crystal	symmetry	system	functional	remark	result	observed
intermetallic ScCdNi4	F-43m	-2% uniaxial strain parallel to [001]	DFT-HSE06	-	density of states within about 0.2 eV of the Fermi energy 0.441 states/eV per atom; total energy per atom referenced to zero strain 2.197 meV per atom; uniaxial stress σ (positive in tension) -2.756 GPa	-
ordered Cd0.2Zn0.8S0.4Te0.6	R3m	+1.6% biaxial strain parallel to (10-10)	SCAN0	-	calculated direct gap Eg,dir 2.010 eV	-
tin	C2/m	-	DFT-PBEsol	without LO-TO splitting	top zone-centre optical mode 197 1/cm	Sn (beta-Sn, body-centred tetragonal, I41/amd): highest zone-centre phonon = 125.1 cm⁻¹ (300 K, Raman scattering)
barium palladium silicide (BaPdSi2)	R-3m	-	M06-SX	-	calculated energy gap 0.0 eV	-